{"compound": "tetragonal zirconium titanium nitride (ZrTi2N3)", "space_group": "#139", "method": "PET-MAD-S 1.6 (machine-learned potential)", "remark": "without LO-TO splitting", "ω_max(Γ) [cm^-1]": 565}
{"compound": "orthorhombic nickel iron titanium oxide (NiFeTiO5)", "space_group": "#38", "method": "DFT (PBEsol)", "mean density of states in a window of roughly ±0.4 eV centred on EF [states/eV per atom]": 0.520, "max. atomic spin moment ms [Bohr magnetons]": 1.126}
{"compound": "hexagonal hafnium tungsten nitride (HfWN2)", "space_group": "#174", "system": "+0.75% biaxial strain in the (0001) plane", "method": "DFT (PBE)", "mean density of states in a window of roughly ±0.4 eV centred on EF [states/eV per atom]": 0.164, "strain energy per atom [meV atom⁻¹]": 2.372, "mean in-plane stress σ∥ (positive = tensile) [GPa]": 4.504}
{"compound": "monoclinic Sn3VS6Se2", "space_group": "#10", "system": "+0.8% biaxial strain in the (001) plane", "method": "PBE+D3(BJ)", "unit-cell parameter a [Å]": 6.445, "b lattice parameter [Å]": 3.610, "cell parameter along the c axis [Å]": 11.40, "volumetric mass density [g/cm³]": 4.744, "average nearest-neighbour interatomic distance [Å]": 2.528, "minimum first-shell distance around V [Å]": 2.429}
{"compound": "orthorhombic NbTaAsP", "space_group": "#44", "method": "DFT (PBEsol)", "remark": "doubtful: the k-mesh, or the interpolation on it, may be too coarse", "mean density of states in a window of roughly ±0.2 eV centred on EF [states/eV per atom]": 0.145}
{"compound": "Bi2BrICl4", "system": "ultrathin sheet, +0.5% biaxial strain in its plane", "method": "RPBE", "remark": "doubtful", "EA [eV]": 4.3}
{"compound": "hexagonal vanadium molybdenum nitride (VMoN2)", "space_group": "#187", "method": "DFT (PBEsol)", "remark": "without LO-TO splitting", "ω_max(Γ) [cm^-1]": 640}
{"compound": "Co2P", "space_group": "Fm-3m", "method": "optB86b-vdW", "lowest ω_opt(Γ) (< 0 if imaginary) [cm^-1]": 304.4}
{"compound": "rock-salt yttrium mononitride", "method": "DFT (PBEsol)", "remark": "without LO-TO splitting", "ω_max(Γ) [cm^-1]": 185}
{"compound": "trigonal SiMoN2", "space_group": "#156", "method": "PET-OMat-S (machine-learned potential)", "B0 [GPa]": 238}
{"compound": "trigonal ordered Ti0.5Zr0.5S2", "space_group": "#156", "system": "-0.75% uniaxial strain along [11-20]", "method": "WC", "remark": "doubtful: the gap is so narrow that the bands may be inverted", "CBM effective mass [mₑ]": 0.94}
{"compound": "GeTe (germanium monotelluride)", "system": "ultrathin sheet", "method": "DFT (PBEsol)", "average in-plane Young's modulus Y2D [N/m]": 49.67}
{"compound": "tetragonal intermetallic AuSn3", "space_group": "#139", "method": "DFT (PBEsol)", "volume per atom [Å^3/atom]": 24}
{"compound": "Ru2CoNiSi8", "space_group": "Cm", "system": "+2% uniaxial strain along [010]", "method": "DFT (PBEsol)", "unit-cell parameter a [Å]": 12.41, "b lattice parameter [Å]": 3.839, "cell parameter along the c axis [Å]": 6.917, "volumetric mass density [g/cm³]": 5.512, "average nearest-neighbour interatomic distance [Å]": 2.314, "minimum first-shell distance around Si [Å]": 2.255}
{"compound": "Hf3Ta2S2Se8", "space_group": "Cm", "method": "DFT (PBE)", "mean density of states in a window of roughly ±0.4 eV centred on EF [states/eV per atom]": 0.321}
{"compound": "tetragonal rhenium molybdenum oxide (ReMoO6)", "space_group": "#123", "system": "+1.6% biaxial strain in the (001) plane", "method": "PET-OMat-S (machine-learned potential)", "strain energy per atom [meV atom⁻¹]": 12.59, "mean in-plane stress σ∥ (positive = tensile) [GPa]": 8.921}
{"compound": "rhombohedral gadolinium yttrium platinum antimonide (GdYPt2Sb2)", "space_group": "#160", "method": "HSE06 hybrid DFT", "calculated bandgap [eV]": 0.8}
{"compound": "orthorhombic ordered W0.5Mo0.5N", "space_group": "#25", "system": "-3% biaxial strain in the (100) plane", "method": "DFT (PBE)", "unit-cell parameter a [Å]": 2.934, "b lattice parameter [Å]": 2.791, "cell parameter along the c axis [Å]": 4.831, "volumetric mass density [g/cm³]": 12.92, "average nearest-neighbour interatomic distance [Å]": 2.143, "minimum first-shell distance around N [Å]": 2.118}
{"compound": "rhombohedral ordered Ge0.375Si0.625", "space_group": "#160", "method": "DFT (PBEsol)", "calculated minimum vertical band gap [eV]": 0.837}
{"compound": "hexagonal NiMg2", "system": "at 20 GPa", "method": "DFT (PBE)", "(V − V0)/V0 [%]": -18.16}
{"compound": "alpha-stannous oxide", "space_group": "#129", "system": "+1% biaxial strain in the (001) plane", "method": "r²SCAN+rVV10", "strain energy per atom [meV atom⁻¹]": 1.768, "mean in-plane stress σ∥ (positive = tensile) [GPa]": 1.868}
{"compound": "orthorhombic TaZrSiGe", "space_group": "#47", "system": "at 8 GPa", "method": "DFT (PBE)", "volume per atom [Å^3/atom]": 17}
{"compound": "HfZrTi2Te8", "space_group": "P2/m", "method": "SCAN", "remark": "doubtful", "mean density of states in a window of roughly ±0.4 eV centred on EF [states/eV per atom]": 0.323}
{"compound": "SnGe", "space_group": "Pmma", "system": "+1.6% uniaxial strain along [100]", "method": "DFT (PBEsol)", "mean density of states in a window of roughly ±0.2 eV centred on EF [states/eV per atom]": 0.109, "strain energy per atom [meV atom⁻¹]": 1.448, "axial stress under uniaxial loading (tensile positive) [GPa]": 1.085}
{"compound": "cubic intermetallic SrIn", "space_group": "#221", "method": "r2SCAN meta-GGA", "remark": "doubtful", "average nearest-neighbour interatomic distance [Å]": 3.518, "average distance from the In site to its 8 nearest neighbors [Å]": 3.518}
{"compound": "cubic silver selenide (AgSe)", "space_group": "#216", "method": "DFT (PBE)", "enthalpy of formation [eV/atom]": 0.1}
{"compound": "rhombohedral yttrium scandium indium nitride (YSc2In2N5)", "space_group": "#166", "method": "MACE-MPA-0 (machine-learned potential)", "C44 [GPa]": 82.28, "Poisson's ratio (Voigt–Reuss–Hill average)": 0.253, "polycrystalline longitudinal sound velocity [km/s]": 6.739, "transverse sound velocity vt of the polycrystalline aggregate [km/s]": 3.876, "θD from the mean sound velocity [K]": 548.9}
{"compound": "A15 PbV3", "method": "MS2", "remark": "doubtful: it includes the strain energy of another functional's geometry", "enthalpy of formation [eV/atom]": 0.1}
{"compound": "orthorhombic niobium molybdenum oxide (NbMoO5)", "space_group": "#38", "system": "at 4 GPa", "method": "DFT (PBE)", "mean density of states in a window of roughly ±0.2 eV centred on EF [states/eV per atom]": 0.258, "electron spin polarization in an energy window around EF [%]": 11.37, "max. atomic spin moment ms [Bohr magnetons]": 0.304}
{"compound": "PbSnAs2", "space_group": "R3m", "method": "PBE+D3", "remark": "doubtful: the gap is so narrow that the bands may be crossed or inverted", "calculated minimum vertical band gap [eV]": 0.286}
{"compound": "orthorhombic ordered Hf0.5Ti0.5O2", "space_group": "#31", "system": "+2.25% biaxial strain in the (001) plane", "method": "PET-OMAD-S (machine-learned potential)", "strain energy per atom [meV atom⁻¹]": 6.092, "mean in-plane stress σ∥ (positive = tensile) [GPa]": 2.371}
{"compound": "cubic hafnia", "system": "at 8 GPa", "experiment": "HfO2 (monoclinic, P21/c) at ambient pressure: smallest direct gap = 5.61 eV (powder, 300 K, diffuse reflectance)", "method": "GW (G₀W₀@PBE)", "calculated minimum vertical band gap [eV]": 5.373}